First-principles data

According to r2SCAN, ThCr2Si2-type PrCo2P2 (001) (Pr termination above P) has a workfunction of 3.03 eV.
According to r2SCAN, La on Zr's site next to Mg on Hf's site in HfZrO4 (Pc) (an ordered alloy) (remark: the host may rearrange around La_Zr–Mg_Hf(-1)) has a metastable charge-state transition level (-/2-) referenced to the VBM of 0.93 eV.
At the r2SCAN level, a chemically disordered alloy of Sr2Mg0.75Ca0.25WO6 (#87) (remark: The cell didn't keep the structure that is given, since the atoms of one kind of site moved 0.30 Å together, so its values are those of a distorted form) shows a ⟨Mg–O⟩ bond length of 2.09 angstrom and a ⟨Ca–O⟩ bond length of 2.23 angstrom.
According to r2SCAN, Cs2KRh(CN)6 (001) (#14) (N termination above a half layer of Cs and C) has an ESS − EV (filled surface states) of 0.21 eV and an isotropic surface stress f (tensile positive) of 0.0 N/m.
At the r2SCAN with HSE06 band edges level, interstitial O in CsTaB2O6 (Pmn21) (in the growth that favours it most) shows an E_f(q = +2, EF = E_VBM) of 0.11 eV, an E_f(q = +1, EF = E_VBM) of 0.74 eV, an E_f(q = 0, EF = E_VBM) of 2.25 eV, an E_f(q = -1, EF = E_VBM) of 4.53 eV and an E_f(q = -2, EF = E_VBM) of 6.46 eV.
According to r2SCAN, GdFeO3-type BiMnO3 has a calculated Eg (with SOC) of 0.00 eV. In the lab, BiMnO3 (monoclinic distorted perovskite, C2/c) shows a band gap of 0.9 eV (powder, soft X-ray emission and absorption).
At the r2SCAN level, L12 Fe3Ga (110) (FeGa termination above 2 Fe and, on the other side, 2 Fe termination above FeGa) shows an average surface energy of 2.30 J/m^2 and an average tensile surface stress (τ11 + τ22)/2 of 1.4 N/m.
At the r2SCAN with HSE06 band edges level, interstitial O in Pb2(BO3)Br (P321) (in the growth that favours it most) (remark: further charges may be stable) shows an E_f(q = 0, EF = E_VBM) of 2.63 eV, an E_f(q = -1, EF = E_VBM) of 3.85 eV and an E_f(q = -2, EF = E_VBM) of 5.23 eV.